HfO2 in P42/nmc / HSE06 / calculated lowest direct bandgap 6.45 eV [lab value: HfO2 (monoclinic, P21/c): smallest direct gap 5.61 eV (powder, 300 K, diffuse reflectance)]
GeNiZr₂ in P2₁/m / r2SCAN / rigidity modulus 66 GPa / Young modulus 171 GPa
3C-GaP, neutral Ga vacancy, Ga-rich / r2SCAN / defect formation energy 4.83 eV
wulfenite (MoO₄Pb) / r2SCAN / ion-clamped dielectric constant (r²SCAN) 4.91
CuC₂H₄SI(001) surface in P1̄, slab: large / the study of adsorption in HSE06+D4 (starting from r2SCAN+rVV10's structures) / adsorption energy E_ads of CO calculated using HSE06 with the D4 dispersion correction -0.11 eV
Al₅CoSc in P4/mmm / r2SCAN / mass density 3.55 g/cc / signed distance to the hull of all other phases (positive above) -4 meV per atom / atomization energy per atom 4.29 eV atom⁻¹ / N(EF) 0.30 per eV per atom
CaLa₃Te₄ in Cmmm / r2SCAN+rVV10 / elongation of the equilibrium crystal shape 1.05 / flatness of the Wulff construction 1.007 / Wulff area ratio A_{hkl}/A_total for the dominant form 68 % / mean surface energy of the equilibrium morphology 0.56 J/m^2 / formation energy at a particle size of 5 nm -1.666 eV atom⁻¹ / equilibrium morphology sphericity 0.81
Ba₂InO₅Sc in Ima2, neutral O vacancy / r2SCAN / M_tot(with vacancy) − M_tot(pristine) 0.00 μ_B
CoMgO₃ in Cmcm / r2SCAN / mass density 5.06 g/cc / signed distance to the hull of all other phases (positive above) 108 meV per atom / atomization energy per atom 4.77 eV atom⁻¹
Bi₂Br₇Rb in P1̄ / r2SCAN+rVV10 / net magnetic moment μ 0.00 μ_B/atom
zinc-blende MgTe, Ag atom occupying a Mg lattice site / the study of a defect (r2SCAN+rVV10, against HSE06's band edges, with one trapped carrier's self-interaction removed) / defect formation energy E_f (EF at midgap, most favorable chemical potentials) 0.27 eV
AlIn₃N₄ in Cm, Al self-interstitial / r2SCAN (remark: may include the filling of a band) / voltage on addition of one Al atom -0.78 V
N₄Nb₂Sm in Pnma / r2SCAN (remark: 4f moments left out) / net magnetic moment μ 0.00 μ_B/atom
Mg3Al4Mo(HPO4)4(PO4)4·8H2O in P1 / PBE0 (remark: the magnetic order is undecided) / maximum local magnetic moment 2.30 μ_B / μ_0M_s 0.06 T
C₂Hf₃O(001) surface in C2/m / PBEsol / surface formation energy 2.13 J/m^2
InSn₃Y₂(010) surface in Cmmm / r2SCAN / surface formation energy 0.75 J/m^2
Pb₃SnTe₄ in R3̄m / r2SCAN+rVV10 / mass density 7.73 g/cc / signed distance to the hull of all other phases (positive above) 3 meV per atom / atomization energy per atom 3.28 eV atom⁻¹
Cl₃Hg₂Te in P2₁/c / r2SCAN+D4 / volume per atom 28.3 Å3/atom
Ba₄S₅Sn in R3̄m / G0W0 from r2SCAN / calculated Eg (G0W0) 2.39 eV
ScMnSi2 in Pbam, compare: mixture / LDA / V_LDA 13.58 Å3/atom / E_form calculated within the LDA -0.735 eV atom⁻¹ / maximum atomic moment m_max within the LDA 0.00 μ_B
B₂Gd₃N₄ in Immm, neutral N vacancy, N-rich / r2SCAN / defect formation energy 3.26 eV
BiInO2 in P63/mmc / a learned potential, on slabs that it relaxed and DFT didn't / Wulff-averaged surface energy from slabs optimized by a machine learning interatomic potential without DFT relaxation 0.95 J/m^2 / Wulff area fraction of the main facet family from slabs relaxed with a machine-learning potential but not with DFT 46 % / equilibrium crystal shape (ECS) flatness (slabs relaxed by ML potential, not DFT) 1 / elongation of the equilibrium crystal shape from slabs relaxed with a machine-learned potential rather than DFT 1.11 / equilibrium morphology sphericity (slabs optimised by ML potential, not by DFT) 0.95
NiZn₃ in I4/mmm / r2SCAN / bulk modulus 134 GPa
BCo₅Si₂ in I4/mcm / r2SCAN / maximum local magnetic moment 1.44 μ_B / μ_0M_s 0.76 T / modulus of the electron spin polarization P(EF) 35 % / FM stabilisation energy against the most favourable competing order 39 meV per magnetic atom